Simulation summary

- AgInSn (Ima2): r2SCAN atomic volume 22.9 Å3/atom
- LaCuAgGe2 (I-4m2): PET-OMat-S (machine-learned potential) c44 51.87 GPa, ν (Hill average) 0.273, longitudinal sound speed in the polycrystalline material 4.370 km s⁻¹, S-wave velocity of the polycrystalline material 2.444 km s⁻¹, elastic Debye temperature θ_D 299.1 K
- Nb2WB6 (R-3m): r2SCAN a-axis lattice constant 5.320 Å, unit-cell parameter c 9.981 Å, D_calc 8.847 g/cm3, average nearest-neighbor distance ⟨d_NN⟩ 1.967 Å
- SrSnF6 (P312): r2SCAN a-axis lattice constant 5.453 Å, unit-cell parameter c 5.320 Å, D_calc 3.883 g/cm3, average nearest-neighbor distance ⟨d_NN⟩ 2.029 Å
- Fe7Ni (R-3m): SevenNet-l3i5 (machine-learned potential) bulk elastic modulus 154 GPa
- K3Sc2AlSb3H3 (R3): r2SCAN static ε_r 10.2
- B3As2Sb (Imm2): PET-MAD-S 1.6 (machine-learned potential) atomic volume 15.1 Å3/atom
- Hf2Zr2Co4ZnCd (C2): PBEsol longitudinal sound speed in the polycrystalline material 4.695 km s⁻¹, S-wave velocity of the polycrystalline material 2.211 km s⁻¹, elastic Debye temperature θ_D 295.9 K
- LaScAl2 (P4/mmm): PET-OMat-S (machine-learned potential) (remark: without LO-TO splitting) highest optical phonon frequency at Γ 246 1/cm
- orthorhombic iridium monosilicide: r2SCAN a-axis lattice constant 5.545 Å, lattice constant b 3.269 Å, unit-cell parameter c 6.262 Å, D_calc 12.89 g/cm3, average nearest-neighbor distance ⟨d_NN⟩ 2.409 Å [experiment: a = 5.546 Å (powder, on the paper's own axes), density 13.067 g/cm³ (MnP type, X-ray density)]
- AgNCO (Cmcm), -1% biaxial strain in the (100) plane: MACE-MPA-0+D3(BJ) (machine-learned potential) (remark: without LO-TO splitting) highest optical phonon frequency at Γ 2047 1/cm
- Be2Ge2PBi2As (P1): PBEsol maximum zone-centre vibrational frequency of the computational cell 595.8 1/cm, ΔH_mix relative to Be2Ge2PAs3 (C2) and Be2Ge2PBi3 (C2) 8.105 meV per atom
- B1 magnesium selenide, at 3 GPa: WC atomic volume 19.5 Å3/atom
- Sn2Si (C2/m): PET-MAD-S 1.6 (machine-learned potential) maximum zone-centre vibrational frequency of the computational cell 394.8 1/cm
- La2Te3 (R-3c): PBEsol enthalpy of formation -1.44 eV per atom [experiment: La2Te3 (I-43d): formation enthalpy -724 kJ/mol, or -1.5 eV/atom (298 K)]
- Na2Ga2OSe3 (C2), -0.5% uniaxial strain along [010]: HISS+SOC calculated lowest direct bandgap 3.446 eV